{"formula": "Pb4SSe2Te", "sg": "R3m", "case": "-1.5% biaxial strain in the (11-20) plane", "xc": "PBEsol", "V/N [Å³/atom]": 28}
{"formula": "cubic RhNaK₂F₆", "sg": "Fm3̄m", "xc": "r2SCAN+rVV10", "V/N [Å³/atom]": 14, "experiment": "volume 14.62 Å³/atom (diffraction)"}
{"formula": "Ru2Ge3", "sg": "P-4c2", "case": "+3% biaxial strain in the (001) plane", "xc": "PET-OMat-S (machine-learned potential)", "V/N [Å³/atom]": 16, "experiment": "unstrained Ru2Ge3 (P-4c2): volume 14.76 Å³/atom (diffraction)"}
{"formula": "wurtzite beryllium monosulfide", "case": "at 4.5 GPa", "xc": "r2SCAN", "V/N [Å³/atom]": 14}
{"formula": "tetragonal NaCsS", "sg": "P4₂/mmc", "xc": "r2SCAN", "V/N [Å³/atom]": 37, "experiment": "NaCsS (P4/nmm): volume 30.43 Å³/atom (diffraction)"}
{"formula": "TiZrZn2", "sg": "P4/mmm", "xc": "SevenNet-0 (machine-learned potential)", "V/N [Å³/atom]": 17}
{"formula": "orthorhombic Ti₂VHfN₄", "sg": "Cmmm", "xc": "TM", "V/N [Å³/atom]": 10}
{"formula": "columbite-type tin(IV) oxide", "case": "+1.6% biaxial strain parallel to (001)", "xc": "PBEsol", "V/N [Å³/atom]": 12, "experiment": "unstrained SnO2 (P42/mnm): volume 11.91 Å³/atom (diffraction)"}